DFT results

Q: What does revPBE+D3(BJ) give for Pb4C3Ge (space group Amm2)?
A: The calculated bandgap is 0.0 eV.

Q: What does PBEsol give for CoRu2Ni (space group P3m1)?
A: The mass per unit volume is 11.00 g/cm3, the average nearest-neighbor distance is 2.489 angstrom, the a-axis lattice constant is 2.628 angstrom, the length of lattice vector c is 8.075 angstrom and the ⟨dNN⟩ (Ru site, 12-fold coordination) is 2.595 angstrom.

When NbP (non-centrosymmetric body-centred tetragonal (NbAs type), I41md) is measured, the highest zone-centre phonon is 389.2 cm⁻¹ (single crystal, 300 K, polarized micro-Raman).
Task: estimate the PET-MAD-S 1.6 (machine-learned potential) result for NbP (space group Fm-3m) (remark: without LO-TO splitting).
Answer: ω_max(Γ) 279 1/cm

Q: What does PET-OMat-S+D3(BJ) (machine-learned potential) give for a 2D form of BSb?
A: The lowest optical phonon frequency at Γ (imaginary shown as negative) is 121.6 1/cm.

Experiment gives TlS (tetragonal, I4/mcm) at ambient pressure a = 7.79, c = 6.79 Å and a density of 7.62 g/cm³.
Task: estimate the r2SCAN result for tetragonal TlS (space group I4/mcm) (at 2 GPa).
Answer: a-axis lattice constant 7.686 angstrom, length of lattice vector c 6.821 angstrom, mass per unit volume 7.794 g/cm3, average nearest-neighbor distance 2.749 angstrom, distance from thallium to the closest atom in its first coordination shell 2.562 angstrom and longest Tl–neighbour distance in the first coordination sphere 3.410 angstrom

Task: estimate the PBEsol result for SnSrTi2O6 (space group Fm-3m).
Answer: mass per unit volume 5.585 g/cm3, average nearest-neighbor distance 2.110 angstrom, a-axis lattice constant 7.794 angstrom and ⟨dNN⟩ (Sn site, 12-fold coordination) 2.755 angstrom

Task: estimate the LDA result for CoNiGeSi (space group Pm) (remark: doubtful: it includes the strain energy of another functional's geometry).
Answer: formation energy -0.5 eV/atom

Task: estimate the TPSS result for zincblende AlP (space group F-43m) (-1.2% isotropic strain within the (110) plane).
Answer: strain energy Es 3.373 meV atom⁻¹ and ⟨σ∥⟩ (tension positive) -2.167 GPa

Q: What does PET-MAD-S 1.6 (machine-learned potential) give for Pt3Pb2TeS (space group R3m) (+1.5% isotropic strain within the (0001) plane)?
A: The atomic volume is 24 Å³ per atom.

Q: What does PBE+D3(BJ) give for W3MoS4Se4 (space group P3m1) (-2% isotropic strain within the (0001) plane)?
A: The atomic volume is 18 Å³ per atom.

Task: estimate the LDA result for HfTi2VO8 (space group P2) (+2% uniaxial strain along [010]).
Answer: a-axis lattice constant 5.287 angstrom, b-axis length 5.455 angstrom, length of lattice vector c 5.488 angstrom, mass per unit volume 5.434 g/cm3, average nearest-neighbor distance 1.911 angstrom and distance from vanadium to the closest atom in its first coordination shell 1.871 angstrom

Q: What does SCAN give for Ni4SiGe3 (space group Pmn2_1) (ε_[001] = +3%, uniaxial)?
A: The electronic density of states near the Fermi level (within about 0.4 eV) is 0.318 states/eV per atom.

Task: estimate the PBEsol result for In3GaAs2Sb2 (space group Cm) (+2.4% isotropic strain within the (010) plane).
Answer: calculated bandgap 0.0 eV

Task: estimate the r2SCAN+rVV10 result for CrAuZn2 (space group P4/mmm) (remark: not the ground state).
Answer: magnetic moment 0.9 μ_B/atom

Q: What does r2SCAN give for Ga2NAs (space group R3m) (remark: doubtful: it includes the strain energy of another functional's geometry)?
A: The formation energy is -0.2 eV/atom.

Q: What does PBEsol give for BaCaTi2O6 (space group Imm2) (-1% isotropic strain within the (001) plane) (remark: doubtful)?
A: The directionally averaged hole effective mass (harmonic mean) is 1.464 m_0.

Task: estimate the PBE result for Mg2Zn3O5 (space group Cm) (-1.5% isotropic strain within the (001) plane).
Answer: atomic volume 12 Å³ per atom

Task: estimate the PBE result for GaAlN2 (space group P3m1).
Answer: Debye temperature derived from elastic moduli 726.9 K

In experiments on Si3N4 (amorphous), the electron mass is 0.5 m_e (film, approximate value).
Q: What does PBEsol give for willemite-II Si3N4 (space group I-43d) (+1% isotropic strain within the (001) plane)?
A: The electron effective mass is 0.56 m_0.

When HfO2 (tetragonal, P42/nmc) is measured, the density is 10 g/cm³.
Task: estimate the r2SCAN result for HfO2 (space group C2/m).
Answer: a-axis lattice constant 13.07 angstrom, b-axis length 3.950 angstrom, length of lattice vector c 6.961 angstrom, mass per unit volume 8.138 g/cm3, average nearest-neighbor distance 1.984 angstrom and lattice parameter β (conventional cell) 107.1 deg

Q: What does r2SCAN give for TaIrO4 (space group Pmmm)?
A: The formation energy is -2.0 eV/atom.

Task: estimate the LDA result for HfTiVTe6 (space group P3m1) (remark: doubtful: it includes the strain energy of another functional's geometry).
Answer: formation energy -0.6 eV/atom

Task: estimate the PBE+D3(BJ) result for WHfS2Te2 (space group P-6m2).
Answer: atomic volume 23 Å³ per atom

Q: What does PBE give for InAlO3 (space group R-3c) (lattice parameters set to YAlO3 values)?
A: The lowest optical phonon frequency at Γ (imaginary shown as negative) is -126.8 1/cm.